First-principles data

Formula; Space group; Case; Method; Result; lab value
ZrSiC2; P3m1; -1.5% biaxial strain in the (0001) plane; PBE0; calculated band gap 1.8 eV; -
NaN3 (sodium nitride); No. 166; -; SevenNet-l3i5+D3(BJ) (machine-learned potential); volume 14 Å³ per atom; -
B1 TaC; -; +1% biaxial strain in the (001) plane, other dimensions held; SevenNet-l3i5 (machine-learned potential); lowest optical phonon at the zone centre (negative if imaginary) 466.4 cm⁻¹; -
InSb-I; -; -; PET-OMAD-S (machine-learned potential); bulk modulus 49 GPa; bulk modulus = 47 GPa (zincblende)
BSb; F-43m; -; hybrid DFT (HSE06); calculated band gap 1.3 eV; -
In2Sn; Fm-3m; -; DFT (r2SCAN); "density 6.266 g/cm³; mean distance to the nearest neighbour 3.106 Å; lattice constant a 7.174 Å; mean distance from the In site to its 4 nearest neighbours 3.106 Å"; -
NiS (nickel sulfide); No. 194; on the lattice of NiSe; DFT-PBEsol; "resistivity times mean free path, ρλ (mean over directions) 8.637 10⁻¹⁶ Ω m²; resistivity times mean free path, ρλ (in the basal plane) 11.61 10⁻¹⁶ Ω m²; resistivity times mean free path, ρλ (along c) 5.714 10⁻¹⁶ Ω m²; elastic constant C11 66.06 GPa; elastic constant C12 104.5 GPa; elastic constant C13 44.10 GPa"; -
ordered Na0.25Li1.75Se; No. 215; -; GW (G0W0 from PBEsol); calculated band gap 4.4 eV; -
ordered Mg0.5Cd0.5Te; No. 156; -; PET-OMAD-S (machine-learned potential); bulk modulus 38 GPa; -
antifluorite Li2Te; -; -; DFT (r2SCAN); volume 23 Å³ per atom; volume = 22.93 Å³/atom (diffraction)
WMoAgAl5; P4/mmm; -; EAM (force field); bulk modulus 71 GPa; -
vacancy-ordered double perovskite Cs2PtCl6; -; -; DFT-PBEsol; volume 29 Å³ per atom; volume = 29.41 Å³/atom (diffraction)
gamma-TiCu; -; at 6 GPa; DFT-PBEsol; "lattice constant a 3.038 Å; lattice constant c 5.768 Å; density 6.950 g/cm³; mean distance to the nearest neighbour 2.533 Å; shortest distance from Ti to its first shell of neighbours 2.572 Å; longest distance from Ti to its first shell of neighbours 3.087 Å"; "TiCu (amorphous) at ambient pressure: density = 6.25 g/cm³; TiCu (γ, tetragonal, P4/nmm) at ambient pressure: a = 3.13, c = 5.91 Å (X-ray powder diffraction)"
MgGeAs2; I-42d; -; r²SCANh; calculated smallest direct gap 1.635 eV; -
ordered Ta0.5Nb0.5Mo; No. 123; -; rev-vdW-DF2; formation energy -0.2 eV per atom; -
ScAuGe (scandium gold germanide); No. 186; -0.5% biaxial strain in the (0001) plane; DFT-PBEsol; volume 18 Å³ per atom; unstrained ScAuGe (P63mc): volume = 18.34 Å³/atom (diffraction)